Crystal	Symmetry	System	Functional	Cell volume per atom [A^3/atom]	experiment
C4H8I4Sn	P-421c	+1.5% biaxial strain in the (110) plane	LDA	17.4	unstrained C4H8I4Sn (P-421c): volume = 19.25 Å³/atom (298 K, diffraction)